DFT results

optB88-vdW run on GdPdBi (F-43m) finished: E_f = -1.0 eV/atom
PBE0 run on Nowotny–Juza lithium zinc phosphide finished: E_f = -0.7 eV/atom
MS2 run on MgCr2O4 (Cmcm) finished: E_f = -2.4 eV/atom; vs experiment: MgCr2O4 (Fd-3m): formation enthalpy -418.54 kcal/mol (298 K)
PBEsol run on chromium carbonyl (Pnma) finished: E_f = -0.7 eV/atom
HSE06 run on Li2ZrF6 (P-31m) finished: E_f = -3.6 eV/atom
r2SCANh run on catangasite (Ca3Ga3TaSi2O14) finished: E_f = -2.9 eV/atom
vdW-DF-cx run on YAG (yttrium aluminum garnet) (Ia-3d) finished: E_f = -3.4 eV/atom; vs experiment: formation enthalpy -7177 kJ/mol (298 K, calorimetry)
vdW-DF-cx run on rhombohedral bismuth triselenide (R-3m) finished: E_f = -0.4 eV/atom; vs experiment: formation enthalpy -140.2 kJ/mol, or -0.2906 eV/atom (298 K)
HSE06 run on neodymium hexaboride (Pm-3m) finished: E_f = -0.5 eV/atom; vs experiment: formation enthalpy -327 kJ/mol (at 298 K)
PBE run on demicheleite-(I) (bismuth sulfide iodide) (remark: it relaxed far from the starting structure) finished: E_f = -0.4 eV/atom; vs experiment: formation enthalpy -116.3 kJ/mol (powder, 298 K, decomposition pressure measurements)
r2SCAN+rVV10 run on 6H-perovskite Ba3ZnSb2O9 finished: E_f = -2.4 eV/atom
revTPSS run on wurtzite-stannite Cu2CdSiS4 finished: E_f = -0.4 eV/atom
revPBE+D3 run on iridium sesquisulfide (Pbcn) finished: E_f = -0.5 eV/atom; vs experiment: formation enthalpy -244.5 kJ/mol, or -0.5068 eV/atom (298 K)
HSE06+D3 run on defect chalcopyrite HgIn2Te4 finished: E_f = -0.3 eV/atom
PBE run on barium lithium fluoride (Pm-3m) finished: E_f = -3.5 eV/atom
r2SCAN0 run on AsSeI (P21/c) finished: E_f = -0.2 eV/atom